compound; space group; system; method; remark; result; measured
wurtzite ZnSe; P63mc; -; PET-MAD-S 1.6 (machine-learned potential); -; elastic stiffness c44 23.91 GPa; -
ZnNi2O4 spinel; -; -; r2SCAN; doubtful: it includes the strain energy of another functional's geometry; total-energy difference E − E_I41/a 0.570 meV per atom; -
Pd2GeSi; Pmn21; -3% biaxial strain in the (010) plane; r2SCAN; -; density of states within about 0.2 eV of the Fermi energy 0.216 states/eV per atom; -
tetragonal BaCa2PbO; P4/mmm; +1% (100) biaxial strain; PBE; without LO-TO splitting; maximum zone-center phonon frequency (no LO-TO splitting) 268 1/cm; -
fcc Al; -; +2% uniaxial deformation along [111], cell otherwise fixed; EAM (force field); -; "E_strain 2.490 meV per atom; uniaxial stress (+ tensile, − compressive) 2.434 GPa"; -
MgHgS2; R3m; -; PBE; -; calculated VBM–CBM gap 0.93 eV; -
Ta2WMo2C5; P3m1; +3% biaxial strain in the (0001) plane; PET-OMAD-S (machine-learned potential); -; "E_strain 34.31 meV per atom; direction-averaged in-plane stress σ_ip (positive for tension) 16.55 GPa"; -
cubic Ag2O; Pn-3m; -; PBEsol; without LO-TO splitting; maximum zone-center phonon frequency (no LO-TO splitting) 564 1/cm; highest zone-centre phonon 540 cm⁻¹ (powder, 300 K, far-infrared absorption)
monoclinic Bi2RuFeO6; C2/m; at 4.5 GPa; r2SCAN; -; atomic volume 12.3 Å³/atom; -
trigonal InGaSb2; P3m1; -; PBEsol; -; atomic volume 31.6 Å³/atom; -
trigonal Co5Pd; P-3m1; -; PBEsol; -; "cell parameter a 2.529 Å; lattice parameter c 24.31 Å; crystallographic density D_x 9.895 g/cm³; nearest-neighbor distance averaged over all atoms 2.440 Å"; -
orthorhombic SnO; Pmn21; applied [001]–[100] shear of +5.4%; PBE+D3(BJ); -; "nearest-neighbor distance averaged over all atoms 2.155 Å; shortest Sn nearest-neighbour distance 2.155 Å; longest Sn bond length in the first coordination shell 2.177 Å"; -
PdNiGeSi; Pmn21; +1.6% biaxial strain in the (001) plane; PBEsol; -; "cell parameter a 3.501 Å; b 5.544 Å; lattice parameter c 5.817 Å; crystallographic density D_x 7.820 g/cm³; nearest-neighbor distance averaged over all atoms 2.371 Å; shortest Ge nearest-neighbour distance 2.408 Å"; -
Zr2HfCN2; I4/mmm; on the lattice of Ti2HfCN2; AM05; -; density of states within about 0.2 eV of the Fermi energy 0.234 states/eV per atom; -
hexagonal BaMoS3; P63/mmc; -; LDA; -; magnetization M 0.24 Bohr magnetons per atom; -
monoclinic Cu2ZnSnSSe3; Cm; +3% (001) biaxial strain; PET-OMat-S (machine-learned potential); -; "E_strain 8.433 meV per atom; direction-averaged in-plane stress σ_ip (positive for tension) 1.901 GPa"; -
R-phase BiFeO3; -; under biaxial strain of +3% in the (0001) plane, other dimensions fixed; PBE; -; "nearest-neighbor distance averaged over all atoms 2.030 Å; shortest Bi nearest-neighbour distance 2.275 Å; longest Bi bond length in the first coordination shell 2.611 Å"; -
SrMnCO2; Pmmm; +2% uniaxial strain along [100], other dimensions held; PBE; -; calculated VBM–CBM gap 0.00 eV; -
Mo3S4Se2; -; freestanding sheet; GFN1-xTB (tight binding); -; frequency of the lowest Γ-point optical mode (negative values denote imaginary frequencies) 88.08 1/cm; -
Cd2SSe; P4/mmm; -1% biaxial strain in the (001) plane; PBEsol; doubtful; density of states within about 0.2 eV of the Fermi energy 0.110 states/eV per atom; -
rhombohedral HfTi6C7; R-3m; under biaxial strain of -4.5% in the (0001) plane, other dimensions fixed; PET-OMat-S (machine-learned potential); -; "E_strain 86.93 meV per atom; direction-averaged in-plane stress σ_ip (positive for tension) -32.54 GPa"; -
orthorhombic GeSi3; Fmm2; +2% (100) biaxial strain; GFN1-xTB (tight binding); -; "E_strain 7.751 meV per atom; direction-averaged in-plane stress σ_ip (positive for tension) 2.571 GPa"; -
zinc blende CdTe; F-43m; -; PBE; -; "crystallographic density D_x 5.557 g/cm³; nearest-neighbor distance averaged over all atoms 2.856 Å; cell parameter a 6.595 Å; avg. NN distance at the Cd site (4 neighbors) 2.856 Å"; density 5.87 g/cm³ (cubic, 300 K), a = 6.48 Å (zincblende, 300 K)
monoclinic SnSi5C6; C2; at 10 GPa; LDA; -; orientationally averaged effective hole mass (harmonic average) 0.556 m0; -
tetragonal NaYBi6; P4/mmm; -; revPBE; doubtful: it relaxed to a cell whose proportions differ from the given one's by over 8%; density of states within about 0.2 eV of the Fermi energy 0.503 states/eV per atom; -
hexagonal BeZnS2; P-6m2; -; LDA; -; orientationally averaged effective hole mass (harmonic average) 0.488 m0; -
hexagonal AlInO3; P63/mmc; -; HSEsol; -; calculated VBM–CBM gap 3.67 eV; -
monoclinic MnFe2PdNi2; Cm; -1.2% (001) biaxial strain; PBEsol; -; "density of states within about 0.2 eV of the Fermi energy 0.830 states/eV per atom; spin polarization near E_F -13.47 %; maximum atom-resolved spin moment 3.245 Bohr magnetons; E_strain 3.172 meV per atom; direction-averaged in-plane stress σ_ip (positive for tension) -3.458 GPa"; -
rhombohedral Co3NiSi4; R3; -; PBEsol; -; atomic volume 10.7 Å³/atom; -
trigonal PbMgSb4O12; P-31m; -; SevenNet-l3i5 (machine-learned potential); without LO-TO splitting; maximum zone-center phonon frequency (no LO-TO splitting) 649 1/cm; -
monoclinic SnHgSeTe; Pm; -; LDA; without LO-TO splitting; maximum zone-center phonon frequency (no LO-TO splitting) 123 1/cm; -
tetragonal FeCo2Ni; P4/mmm; under uniaxial strain of +2% in the [100] direction; MS2; -; magnetization M 1.66 Bohr magnetons per atom; -